Compound	Symmetry	Functional	Remark	Result	measured
Pd3TeS3Se2	Cm	r2SCAN+D3(BJ)	-	average volume per atom 19.0 Å³/atom	-
SnMo3Se2Te6	P3m1	DFT-HSE06	-	calculated band gap Eg 0.00 eV	-
antimony telluride	Fdd2	DFT-PBEsol	doubtful: it relaxed to a cell whose proportions differ from the given one's by over 8%	K0 24 GPa	Sb2Te3 (R-3m): bulk modulus = 40 GPa (equation of state with B' = 4.0)
Ba2Mn2Ni2Sb3As	C2	PBEsol+DMFT	-	calculated band gap Eg 0.00 eV	-
Zr2MoSi6	C222	DFT-r2SCAN	-	enthalpy of formation -0.46 eV per atom	-
HfZrMoRh	P4mm	DFT-HSE06	-	D(E) averaged from about 0.2 eV below to about 0.2 eV above EF 0.618 states/eV per atom; mean magnitude of the group velocity on the Fermi surface 4.293 10⁵ m/s	-
AuPS2	Pm	vdW-DF2	without LO-TO splitting	top zone-centre optical mode 524 cm-1	-
Co5Al	Cmmm	DFT-r2SCAN	without LO-TO splitting	top zone-centre optical mode 350 cm-1	-